Q: What does LDA give for AgCo4ZnZr4 [C2/m, monoclinic]?
A: The mean density of states in a window of roughly ±0.4 eV centred on EF is 0.946 states/eV per atom.

Q: What does r²SCAN give for chalcopyrite zinc tin arsenide?
A: The volume per atom is 25.3 Å3/atom.
In the lab, it shows a volume of 25.04 Å³/atom (diffraction).

Q: What does PET-MAD-S 1.6 (machine-learned potential) give for AgAuCu2 [Pmmm, orthorhombic]?
A: The volume per atom is 14.5 Å3/atom.

Task: estimate the r²SCAN result for L11 CuPt (+4.5% biaxial strain in the (11-20) plane).
Answer: lattice constant c 13.36 Å, calculated density 14.86 g/cm^3, mean distance to the closest neighbouring atom 2.640 Å, shortest center-to-vertex distance in the Cu coordination polyhedron 2.640 Å, d_max from Cu to its first coordination shell 2.790 Å and perpendicular strain ε⊥ along the (11-20) normal -2.813 %
Measurements on unstrained CuPt (hongshiite, R-3m) find a density of 15.63 g/cm³. Measurements on unstrained CuPt (L1_1 (rhombohedral, ordered), R-3m) find a = 2.7, c = 12.9 Å.

Task: estimate the r²SCAN result for MgSe2Sn3Te2 [R3m, rhombohedral] (remark: doubtful: the gap is so narrow that the bands may be inverted).
Answer: hole eff. mass (directional harmonic avg.) 0.238 m0

Q: What does rVV10 give for MgTaVO2F8 [Cm]?
A: The E_f is -3.14 eV/atom.

Task: estimate the DD-r2SCANH result for Br6CsSbZn [P312, trigonal].
Answer: calculated bandgap 4.83 eV

Task: estimate the HSE06 result for Ga2Se2Te2Zn [P1, triclinic].
Answer: calculated bandgap 2.02 eV

Task: estimate the r²SCAN result for BCu2GaS4 [I-4, tetragonal] (+3% uniaxial strain along [100]).
Answer: volume per atom 16.4 Å3/atom

Task: estimate the PET-OMAD-S (machine-learned potential) result for CdMg3O4 [P3m1, trigonal].
Answer: lowest q = 0 optical phonon frequency ν_opt (minus sign if imaginary) 61.65 cm^-1, κl,avg (300 K) 22.70 W/(m·K), lattice thermal conductivity perpendicular to the c axis at room temperature 30.50 W/(m·K), κph ∥ c at room temperature 7.095 W/(m·K) and average κL at room temperature (isotopically pure) 24.27 W/(m·K)

Task: estimate the HSE06 result for AlBN2 [P-4m2, tetragonal] (+0.75% biaxial strain in the (110) plane).
Answer: calculated bandgap 4.44 eV

Task: estimate the r²SCAN result for CsCl-type iron monosilicide.
Answer: bulk elastic modulus 268 GPa
Experiment gives it a bulk modulus of 225 GPa (powder, experimental equation of state to 67 GPa).

Task: estimate the r²SCAN result for BBr2O3RbZn2 [R32, rhombohedral].
Answer: electron band mass 0.44 m0

Q: What does PET-MAD-S 1.6+D3(BJ) (machine-learned potential) give for FH4K5 [Immm, orthorhombic]?
A: The E_f is -0.86 eV/atom.

Task: estimate the SG4 result for Au2O8Pb5 [I4/mmm, tetragonal].
Answer: volume per atom 15.5 Å3/atom

Task: estimate the r²SCAN result for BaMgOPo [P63mc, hexagonal].
Answer: electron band mass 0.20 m0

Task: estimate the PET-OMat-S+D3(BJ) (machine-learned potential) result for CaILiTe [R3m, rhombohedral].
Answer: volume per atom 38.1 Å3/atom

Q: What does r²SCAN give for purple plague (AuAl2) (-1.5% biaxial strain in the (111) plane, other dimensions held) (remark: without LO-TO splitting)?
A: The highest-frequency Γ mode without LO–TO splitting is 281 cm^-1.

Q: What does rev-vdW-DF2 give for gallium antimonide (GaSb)?
A: The volume per atom is 30.1 Å3/atom.

Q: What does HSE06 give for AlBiO6Sr2 [I4/m, tetragonal]?
A: The volume per atom is 12.5 Å3/atom.

Q: What does PET-OMAD-S (machine-learned potential) give for HfSiC2 [Pmn21]?
A: The GH is 149.9 GPa, the polycrystalline Young's modulus (Hill) is 363.2 GPa, the Poisson's ratio (Voigt–Reuss–Hill average) is 0.211, the longitudinal acoustic velocity (polycrystalline average) is 6.937 km/s, the S-wave velocity of the polycrystalline material is 4.197 km/s and the Debye temperature ΘD from the average sound velocity is 616.5 K.

Task: estimate the PET-MAD-S 1.6+D3(BJ) (machine-learned potential) result for AtCl3 [Cmc21, orthorhombic] (remark: doubtful: it relaxed to a cell whose proportions differ from the given one's by over 8%; without LO-TO splitting).
Answer: highest-frequency Γ mode without LO–TO splitting 304 cm^-1

Task: estimate the r2SCAN+D3(BJ) result for Re3S4SeTe [Cm, monoclinic].
Answer: mean nearest-neighbour (NN) distance of rhenium for a coordination number of 6 2.468 Å

Q: What does HSE06 give for Au3PSe4 [I-42m, tetragonal]?
A: The E_f is 0.03 eV/atom.